With PBEsol, we obtain for MnP-type vanadium monosulfide (-0.8% biaxial strain in the (010) plane) a volume of 12.9 Å3/atom. In the lab, unstrained VS (Pnma) shows a volume of 14.11 Å³/atom (diffraction).